{"compound": "orthorhombic Pb2ZrTiO6", "space_group": "Pmm2", "system": "-1% isotropic strain within the (001) plane", "method": "DFT (PBEsol)", "theoretical smallest direct gap [eV]": 2.279}
{"compound": "SnSSe", "space_group": "P21/m", "system": "+1.6% biaxial strain in the (100) plane", "method": "PBE+D3(BJ)", "volume [Å³ per atom]": 24.4}
{"compound": "RbK5Cl6", "space_group": "C2/m", "method": "PBE+D3(BJ)", "theoretical smallest direct gap [eV]": 5.237}
{"compound": "orthorhombic VW2N3", "space_group": "Amm2", "system": "shear strain of +2.25% between the [010] and [100] directions", "method": "r2SCAN meta-GGA", "mean distance to the nearest neighbour [Å]": 2.125, "shortest distance from N to its first shell of neighbours [Å]": 2.115, "longest distance from N to its first shell of neighbours [Å]": 2.190}
{"compound": "L21 Co2FeAl", "system": "+1% strain applied along the [001] axis", "method": "CHGNet 0.3.0 (machine-learned potential)", "energy relative to the unstrained cell [meV/atom]": 0.171, "uniaxial stress, positive in tension [GPa]": 0.423}
{"compound": "scheelite LuVO4", "method": "MS2", "remark": "doubtful: it includes the strain energy of another functional's geometry", "formation energy [eV per atom]": -3.08}
{"compound": "rhombohedral ScAlN2", "space_group": "R-3m", "method": "vdW-DF-cx", "formation energy [eV per atom]": -1.96}
{"compound": "SiV2MoO10", "system": "sheet", "method": "DFT (PBEsol)", "electron affinity [eV]": 6.34}
{"compound": "AlTaO4", "space_group": "P-4m2", "system": "at 3 GPa", "method": "HSE06@PBE", "theoretical smallest direct gap [eV]": 5.082}
{"compound": "rhombohedral Al5B2As7", "space_group": "R3m", "method": "DFT (PBEsol)", "volume [Å³ per atom]": 20.3}
{"compound": "monoclinic Mg5Se2Te3", "space_group": "C2/m", "method": "PET-MAD-S 1.6 (machine-learned potential)", "volume [Å³ per atom]": 24.0}
{"compound": "tetragonal InTe", "space_group": "I4/mcm", "method": "DFT (PBE)", "volume [Å³ per atom]": 33.7, "observed": "InTe (Fm-3m): volume 29.22 Å³/atom (diffraction)"}
{"compound": "monoclinic CdSnO3", "space_group": "C2/m", "system": "+1.2% strain applied along the [010] axis", "method": "r2SCAN meta-GGA", "energy relative to the unstrained cell [meV/atom]": 1.039, "uniaxial stress, positive in tension [GPa]": 2.232}
{"compound": "orthorhombic CoPt", "space_group": "Pmma", "method": "DFT (PBEsol)", "bulk modulus [GPa]": 252}
{"compound": "cubic K2VNbO6", "space_group": "Fm-3m", "method": "MACE-MPA-0 (machine-learned potential)", "longitudinal speed of sound in a polycrystal [km/s]": 8.502, "transverse speed of sound in a polycrystal [km/s]": 4.966, "elastic Debye temperature [K]": 709.2}
{"compound": "monoclinic MgSnZn2O4", "space_group": "Cm", "system": "+1.5% strain applied along the [001] axis", "method": "rev-vdW-DF2", "lattice constant a [Å]": 4.920, "lattice constant b [Å]": 4.252, "lattice constant c [Å]": 9.915, "density [g/cm³]": 5.563, "mean distance to the nearest neighbour [Å]": 2.035, "shortest distance from Sn to its first shell of neighbours [Å]": 2.140}
{"compound": "cubic perovskite PbSnO3", "method": "r2SCAN meta-GGA", "remark": "doubtful", "hole mass (harmonic mean over directions) [m_e]": 1.424}
{"compound": "trigonal TaSn2S4Se2", "space_group": "P-3m1", "method": "DFT-LDA", "theoretical band gap [eV]": 0.00}
{"compound": "cubic Pr2CoZrO6", "space_group": "Fm-3m", "method": "DFT (PBE)", "density [g/cm³]": 7.069, "mean distance to the nearest neighbour [Å]": 2.099, "lattice constant a [Å]": 7.916, "mean distance from the Pr site to its 12 nearest neighbours [Å]": 2.800}
{"compound": "cubic AgTe3", "space_group": "Im-3m", "system": "+1.5% [111] uniaxial strain, lateral dimensions fixed", "method": "MACE-MPA-0 (machine-learned potential)", "energy relative to the unstrained cell [meV/atom]": 1.236, "uniaxial stress, positive in tension [GPa]": 0.903}
{"compound": "orthorhombic BaSrHfTiO6", "space_group": "Pmmm", "system": "-3% [001] uniaxial strain, lateral dimensions fixed", "method": "PBE+U", "theoretical smallest direct gap [eV]": 2.663}
{"compound": "B2 CoHf", "method": "vdW-DF", "remark": "not the ground state; doubtful: the cell isn't fully relaxed; without LO-TO splitting", "highest zone-center phonon [cm⁻¹]": 166}
{"compound": "YAlN2", "space_group": "P-6m2", "method": "DFT-LDA", "bulk modulus [GPa]": 162}
{"compound": "rhombohedral HfZr2V2N5", "space_group": "R-3m", "method": "rSCAN", "density of states within about 0.2 eV of the Fermi level [states/eV per atom]": 0.495}
{"compound": "monoclinic Hg4SSeTe2", "space_group": "Pm", "method": "Stillinger-Weber (force field)", "shear modulus (Hill average) [GPa]": 16.30, "Young's modulus (Hill average) [GPa]": 43.99, "Poisson's ratio (Hill average)": 0.349, "longitudinal speed of sound in a polycrystal [km/s]": 2.948, "transverse speed of sound in a polycrystal [km/s]": 1.418, "elastic Debye temperature [K]": 152.9}
{"compound": "Au2NiIn", "space_group": "Pmmm", "method": "PET-OMat-S (machine-learned potential)", "shear modulus (Hill average) [GPa]": 28.58, "Young's modulus (Hill average) [GPa]": 79.72, "Poisson's ratio (Hill average)": 0.395, "longitudinal speed of sound in a polycrystal [km/s]": 3.433, "transverse speed of sound in a polycrystal [km/s]": 1.431, "elastic Debye temperature [K]": 187.9}
{"compound": "monoclinic WMo3S5Se3", "space_group": "Pm", "method": "PET-OMat-S+D3(BJ) (machine-learned potential)", "lowest optical phonon at the zone centre (negative if imaginary) [cm⁻¹]": 25.68}
{"compound": "Zr2Ti2Hf3Si5", "space_group": "C2", "system": "at 3 GPa", "method": "r2SCAN meta-GGA", "density of states within about 0.4 eV of the Fermi level [states/eV per atom]": 0.611}
{"compound": "NiAs2", "space_group": "Fm-3m", "method": "MACE-MPA-0 (machine-learned potential)", "formation energy [eV per atom]": -0.07}
{"compound": "orthorhombic Ru2NiAl3", "space_group": "Pmmm", "system": "+2.25% [100] uniaxial strain, lateral dimensions fixed", "method": "r2SCAN+rVV10", "density of states within about 0.4 eV of the Fermi level [states/eV per atom]": 0.323, "energy relative to the unstrained cell [meV/atom]": 6.853, "uniaxial stress, positive in tension [GPa]": 7.451}
{"compound": "trigonal GaAlN2", "space_group": "P3m1", "system": "-1.5% isotropic strain within the (0001) plane", "method": "PET-MAD-S 1.6 (machine-learned potential)", "lowest optical phonon at the zone centre (negative if imaginary) [cm⁻¹]": 188.0}
{"compound": "rhombohedral Cu3TaTe3Se", "space_group": "R3m", "system": "-1.2% isotropic strain within the (10-10) plane", "method": "r2SCAN0", "theoretical band gap [eV]": 2.47}